DFT results

PBEsol predicts that CdNbPd2 intermetallic (space group P4/mmm) has a V/N of 16.1 Å³ per atom.

HSE06 gives CoPSe (space group P213) a V/N of 14.3 Å³ per atom.

PBEsol gives the manganese platinum germanide Mn2PtGe (space group P4/mmm) (-1.2% uniaxial strain parallel to [100]) a V/N of 13.1 Å³ per atom.

PBEsol gives the strontium lead sulfide SrPb3S4 (space group Cmmm) a V/N of 26.0 Å³ per atom.

HSEsol gives TiZn2Si (space group P4/mmm) (+1% biaxial strain in the (001) plane) a V/N of 14.0 Å³ per atom.

MACE-MPA-0 (machine-learned potential) predicts that Mg2GeO4 (space group Cmc21) (at 5 GPa) has a V/N of 9.4 Å³ per atom. Measurements on Mg2GeO4 (Fd-3m) at ambient pressure find a volume of 10.01 Å³/atom (diffraction).

PET-OMat-S (machine-learned potential) gives La8AgAuAl2 (space group I4/mmm) a V/N of 30.6 Å³ per atom.

MACE-MPA-0 (machine-learned potential) gives CuAcOTe (space group P4/nmm) a V/N of 21.9 Å³ per atom.

r2SCAN predicts that the palladium germanide Pd2Ge (space group I4/mmm) has a V/N of 16.4 Å³ per atom.

r2SCAN predicts that the titanium niobium boride TiNbB2 (space group Pm) has a V/N of 11.0 Å³ per atom.

BEEF-vdW gives Ti8LiPtCu2 intermetallic (space group C2/m) a V/N of 15.9 Å³ per atom.

r²SCAN+SOC gives the zirconium palladium antimonide Zr2PdSb3 (space group P-4m2) a V/N of 22.5 Å³ per atom.

PBEsol gives MgCa3C4N8 (space group R-3m) a V/N of 13.4 Å³ per atom.

PET-OMat-S (machine-learned potential) predicts that Ag2HgSnTeSe3 (space group Cm) has a V/N of 30.5 Å³ per atom.

HSE06 predicts that monoclinic WO3 (space group P21/c) (+1% uniaxial strain along [010]) has a V/N of 13.8 Å³ per atom. In the lab, unstrained WO3 (P21/c) shows a volume of 13.24 Å³/atom (diffraction).

r2SCAN gives In2GaAsSb2 (space group P-4m2) (at 6 GPa) a V/N of 28.0 Å³ per atom.

r2SCAN predicts that the magnesium zinc oxide Mg6ZnO7 (space group R-3m) (at 8 GPa) has a V/N of 8.9 Å³ per atom.

r2SCAN predicts that Al7P6As (space group R3m) has a V/N of 20.9 Å³ per atom.

PET-OMAD-S (machine-learned potential) predicts that CaMgIn2 (space group Fm-3m) has a V/N of 24.3 Å³ per atom.

rigid-ion Morse (force field) gives ZrSiO4 (space group I41/amd) (+1.5% biaxial strain in the (110) plane) a V/N of 11.1 Å³ per atom. When unstrained ZrSiO4 (I41/amd) is measured, the volume is 10.94 Å³/atom (diffraction).

r2SCAN gives LaPtAu2 intermetallic (space group I4/mmm) a V/N of 20.8 Å³ per atom.

HSE06 gives the lanthanum palladium silicide LaPdSi (space group P-6m2) (-1.2% uniaxial strain parallel to [1-100]) a V/N of 22.4 Å³ per atom.

PET-OMat-S (machine-learned potential) gives Ti2NbIn intermetallic (space group P4/mmm) a V/N of 18.6 Å³ per atom.

PET-OMat-S (machine-learned potential) predicts that TaRhPb intermetallic (space group F-43m) has a V/N of 20.7 Å³ per atom.